First-principles data

KCu4S3 [P4/mmm] was studied in DFT (r2SCAN), where its magnetic moment per atom equals 0.0 μB per atom. YMoO3 [Pnma] was studied in r2SCAN+U, with HSE06's ε∞, where its low-frequency dielectric constant equals 19. Within r2SCAN+U, the (01-1) face of SrMgMn(PO4)2 [P-1] is found to have an ionisation energy of 6.2 eV. chalcopyrite Ga2AsP was studied in HSE06+D3, where its formation enthalpy equals -0.5 eV atom⁻¹. Within DFT (r2SCAN), praseodymium vanadate (PrVO4) [I41/amd] is found to have a κL along the highest-κ direction at 300 K (r2SCAN, BTE) of 11.17 W/m·K. Within r2SCAN+rVV10, GaAlN2 [P3m1] is found to have an incompressibility of 207 GPa. Within r2SCAN+rVV10, YHfNi [P4/nmm] is found to have a mass per unit volume of 8.50 g cm⁻³, an energy relative to competing phases of 29 meV atom⁻¹, a cohesive energy Ec of 5.62 eV atom⁻¹ and a DOS at EF of 0.96 per eV per atom. Within DFT (r2SCAN), Ag2MgSiTe4 [I-4] is found to have an incompressibility of 43 GPa. Within DFT (r2SCAN), the (121) surface of CdAsP [I212121] is found to have an E_surf of 0.6 J/m². Within DFT (r2SCAN), Y7In3N2 [I4/mmm] (temperature: 300) is found to have a proportion of heat-carrying phonon scattering due to four-phonon interactions in an r2SCAN BTE calculation at 300 K of 12.3 % and a phonon mean free path at 50% cumulative lattice thermal conductivity at 300 K (BTE, r2SCAN) of 26.0 nm. Measurements on CdTe (F-43m) find a thermal conductivity of 7.5 W/(m K) (300 K). zinc-blende CdTe [F-43m] (temperature: 300) was studied in DFT (r2SCAN), where its lattice thermal conductivity along [001] at 300 K obtained by solving the BTE with r2SCAN force constants equals 6.04 W/m·K. Within r2SCAN, from the Fermi surface, Ba3CaGa3 [P63/mmc] is found to have a ⟨ħω_p⟩ of 1.80 eV.